{"compound": "Mg3Hg3Se2Te4", "space_group": "P3m1, trigonal", "system": "on the lattice of Cd3Hg3Se2Te4", "method": "DFT-PBEsol", "VRH shear modulus G [GPa]": 13.03, "Hill-averaged Young's modulus [GPa]": 34.99, "c11 [GPa]": 59.79, "c12 [GPa]": 30.07, "c13 [GPa]": 23.20, "c33 [GPa]": 60.93}
{"compound": "Mg3CdF8", "space_group": "Pmmm", "method": "DFT-PBEsol", "lowest zone-centre optic mode frequency (negative when imaginary) [cm-1]": 41.60}
{"compound": "CdPb3Cu2O6", "space_group": "P4mm, tetragonal", "method": "hybrid DFT (HSE06)", "calculated E_gap [eV]": 0.0}
{"compound": "GeSi2N4", "space_group": "P2_1/m, monoclinic", "system": "+3% biaxial strain in the (001) plane, other dimensions held", "method": "PET-OMat-S (machine-learned potential)", "ΔE vs. the undeformed cell [meV atom⁻¹]": 29.60, "half-trace of the in-plane stress tensor (compression negative) [GPa]": 13.14}
{"compound": "In2AsP", "space_group": "P3m1", "system": "+2% biaxial strain in the (0001) plane", "method": "GFN1-xTB (tight binding)", "cell volume per atom [A^3/atom]": 28}
{"compound": "SnMgO2", "space_group": "P2_1/m, monoclinic", "system": "-1.5% biaxial strain in the (001) plane", "method": "TPSS", "calculated E_gap [eV]": 1.7}
{"compound": "InAuAl2P4", "space_group": "Pmm2, orthorhombic", "system": "on the lattice of InGaAl2P4", "method": "DFT-PBEsol", "average nearest-neighbor distance [Å]": 2.383, "average distance from the Au site to its 4 nearest neighbors [Å]": 2.392}
{"compound": "NbSSe", "system": "free-standing 2D crystal, +2% biaxial strain in its plane", "method": "DFT (r2SCAN)", "remark": "without LO-TO splitting", "highest-frequency Γ mode without LO–TO splitting [cm-1]": 356}
{"compound": "CdGeI6", "system": "free-standing 2D crystal", "method": "DFT-PBEsol", "calculated smallest valence-to-conduction band gap at the same k-point [eV]": 0.415}
{"compound": "La3InC", "space_group": "Pm-3m", "method": "DFT-PBE", "ν (Hill average)": 0.233, "vL (polycrystal) [km/s]": 4.096, "polycrystalline transverse sound velocity [km/s]": 2.417, "Debye temperature from elastic wave velocities [K]": 260.0}
{"compound": "NiCO3", "space_group": "R-3c, rhombohedral", "system": "spins alternating (0001) planes", "method": "DFT-PBEsol", "highest spin moment of any atom [μB]": 1.527, "lab value": "NiCO3 (R-3c): ordered moment 1.9 μB (for Ni, at 4.5 K, by neutron diffraction, on a powder)"}
{"compound": "ordered Ge0.5Si0.5O2", "space_group": "Cmmm, orthorhombic", "system": "+1% uniaxial strain along [010]", "method": "optB88-vdW", "cell volume per atom [A^3/atom]": 9}
{"compound": "gamma-Li3AsO4", "system": "-0.75% biaxial strain in the (001) plane", "method": "PBE0@PBE", "calculated smallest valence-to-conduction band gap at the same k-point [eV]": 6.853}
{"compound": "MnAl2B6", "space_group": "R-3m, rhombohedral", "method": "DFT (r2SCAN)", "remark": "doubtful", "heat of formation [eV/atom]": -0.1}
{"compound": "PtAuCu2Zn4", "space_group": "Pmmm, orthorhombic", "method": "RPBE", "mean density of states in a window of roughly ±0.2 eV centred on EF [states/eV per atom]": 0.266}
{"compound": "antiperovskite ZnCNi3", "method": "DFT-PBEsol", "cell volume per atom [A^3/atom]": 10}